DFT (LDA) run on Ta₂W₂Cu (space group I4/mmm, tetragonal) finished: volume per atom = 15.4 Å³/atom
DFT-HSE06 run on ZnSe (space group P6₃mc, hexagonal), -2.4% uniaxial deformation along [112̄0], cell otherwise fixed finished: calculated smallest direct gap = 2.525 eV; vs expt.: ZnSe (F-43m): band gap 2.7 eV (p-type)
MACE-MPA-0 (machine-learned potential) run on D0a MoNi₃ finished: volume per atom = 12.0 Å³/atom; vs expt.: volume 11.90 Å³/atom (diffraction)
DFT-r2SCAN run on Li₂HgSiS₂Se₂ (space group Fmm2, orthorhombic) finished: effective mass of electrons = 0.22 m0
PET-OMat-S (machine-learned potential) run on CaLaGaSi (space group Amm2, orthorhombic) finished: bulk modulus K = 52 GPa
DFT-PBEsol run on Nb₃Mo₂Cu₂ (space group R3m, rhombohedral) finished: calculated energy band gap = 0.00 eV
r2SCAN+D3(BJ) run on TeBr (space group C2/m, monoclinic) finished: minimum first-shell coordination distance d_min of Br = 2.569 angstrom, largest Br–ligand distance in the first coordination shell = 2.937 angstrom
MACE-MPA-0 (machine-learned potential) run on Gd₂CoAl₄Si₂ (space group I4/mmm, tetragonal) finished: E_form = -0.63 eV per atom